First-principles data

Formula; Symmetry; System; Theory; Remark; Result; lab value
ordered AlSe₀.₅S₀.₅; No. 156; -; PBE+D3(BJ); -; lowest ω_opt(Γ) (< 0 if imaginary) 23.04 cm^-1; -
Ag; -; -; r²SCAN; -; cell volume per atom 17.3 Å^3/atom; volume 17.05 Å³/atom (293 K, diffraction)
Fe2MnNi9; Cmmm; -; PBEsol; -; magnetic moment 1.21 μB/atom; -
ferberite (FeWO4); P2/c; +0.75% shear strain between [100] and [010]; PBE; -; "DOS within ~0.4 eV of E_F 0.453 states/eV per atom; spin polarization ratio near the Fermi energy -99.81 %; largest single-site spin moment (m_max) 3.556 Bohr magnetons"; unstrained FeWO4 (P2/c): ordered moment 4.75 μB (for Fe, 30 K, neutron powder diffraction)
CaAl₂ZrO₆; No. 155; -; PBEsol; -; m_h* (harmonic average over directions) 0.969 m_0; -
PtNi3SiGe3; Pm; +1.6% biaxial strain in the (001) plane; PBEsol; -; "DOS within ~0.2 eV of E_F 0.297 states/eV per atom; E(ε) − E(0) 5.213 meV atom⁻¹; average in-plane stress (σ_xx + σ_yy)/2 (tensile > 0) 3.840 GPa"; -
MoReTe₄; -; sheet, +2.4% uniaxial strain along a shortest lattice vector, other dimensions held; LDA; -; DOS within ~0.2 eV of E_F 0.384 states/eV per atom; -
Co7Ge2Si2; P3m1; -; PET-OMat-S (machine-learned potential); -; "arithmetic mean of the Voigt and Reuss shear moduli 54.75 GPa; VRH-averaged elastic modulus E 148.5 GPa; stiffness matrix element C11 297.9 GPa; stiffness matrix element C12 180.2 GPa; stiffness matrix element C13 109.0 GPa; stiffness matrix element C33 211.6 GPa"; -
ordered YSc₀.₅In₀.₅N₂; No. 10; -; PBEsol; doubtful; "one-third of the trace of the high-frequency dielectric tensor 10.28; long-wavelength refractive index n_∞ averaged over polarisation directions 3.206"; -
In₅AlPSb₅; No. 8; -1% uniaxial strain along [100]; LDA; -; cell volume per atom 31.1 Å^3/atom; -
CuScO2; P63/mmc; on the lattice of CuInO2; r²SCAN; -; computed bandgap energy 2.57 eV; unstrained CuScO2 (phase not stated): optical gap 3.3 eV
Pt2Pd2GeSi3; Pm; -2.4% biaxial strain in the (001) plane, other dimensions held; PET-MAD-S 1.6 (machine-learned potential); -; "E(ε) − E(0) 20.12 meV atom⁻¹; average in-plane stress (σ_xx + σ_yy)/2 (tensile > 0) -9.301 GPa"; -
GeO₂; No. 9; -1.5% biaxial strain in the (001) plane; PBE; -; computed minimum direct band gap 3.382 eV; unstrained GeO2 (rutile, P42/mnm): band gap 4.68 eV (10 K, optical absorption)
Al₂CS; No. 160; +1% uniaxial strain along [1-100]; PBEsol; -; cell volume per atom 15.4 Å^3/atom; -
GaAlO₃; No. 8; -1.5% biaxial strain in the (100) plane; PBEsol; -; "E(ε) − E(0) 4.033 meV atom⁻¹; average in-plane stress (σ_xx + σ_yy)/2 (tensile > 0) -4.208 GPa"; -
Zn₃InScO₆; No. 160; -; PBEsol; -; "D_calc 5.497 g/cm3; average distance from each atom to its closest neighbor 1.991 Å; a-axis length 3.356 Å; length of lattice vector c 41.99 Å; mean bond length between the Sc site and its 5 nearest neighbours 2.012 Å"; -